Calculated properties

Crystal, Space group, System, Theory, Remark, Result, lab value
AlWN2, P6_3/mmc, -, WC, -, DOS within ~0.4 eV of EF 0.314 states/eV per atom, -
YFe3, R-3m, -, GGA-PBEsol, -, DOS within ~0.4 eV of EF 1.036 states/eV per atom; spin polarization near the Fermi level -14.81 %; largest atomic spin magnetic moment 2.203 μ_B, "ordered moment 1.77 μB (polycrystal, for Fe, 2 K, mean over Fe sites)"
Mg4Sn3SiAs8, P3m1, -, PBE+rVV10L, -, DOS within ~0.4 eV of EF 0.176 states/eV per atom, -
Nb2TiWO8, Cm, +1.5% strain applied along the [001] axis, LDA, -, DOS within ~0.4 eV of EF 0.382 states/eV per atom, -
Pb6O, P-31c, -, GGA-PBE, -, DOS within ~0.4 eV of EF 0.467 states/eV per atom, -
ZrTi9Ge6, Amm2, (010) plane strained biaxially by -0.8%, GGA-PBEsol, -, DOS within ~0.4 eV of EF 0.701 states/eV per atom; strain energy 2.329 meV atom⁻¹; average in-plane stress (tensile positive) -2.244 GPa, -
Co3PtPd8Ni4, R3m, at a pressure of 8 GPa, GGA-PBEsol, -, DOS within ~0.4 eV of EF 1.297 states/eV per atom; spin polarization near the Fermi level -52.50 %; largest atomic spin magnetic moment 1.968 μ_B, -
Hf2PtNiSi2, P2_1/m, lattice parameters set to Ti2PtNiSi2 values, GGA-PBE, -, DOS within ~0.4 eV of EF 0.311 states/eV per atom, -
TiV2NbSi8, Pmm2, -, GGA-PBE, -, DOS within ~0.4 eV of EF 0.537 states/eV per atom, -
Si8C7Ge, Pm, -2.4% uniaxial strain along [001], r²SCAN, -, DOS within ~0.4 eV of EF 0.061 states/eV per atom; strain energy 9.106 meV atom⁻¹; stress along the uniaxial loading direction (positive for tension) -10.84 GPa, -
Ti2NbN3, Pmmm, +2.25% [001]/[010] shear strain, vdW-DF, -, DOS within ~0.4 eV of EF 0.452 states/eV per atom, -
MgZn4CoO6, P3m1, -, GGA-PBE, not the ground state, DOS within ~0.4 eV of EF 0.128 states/eV per atom; spin polarization near the Fermi level -82.93 %; largest atomic spin magnetic moment 2.368 μ_B, -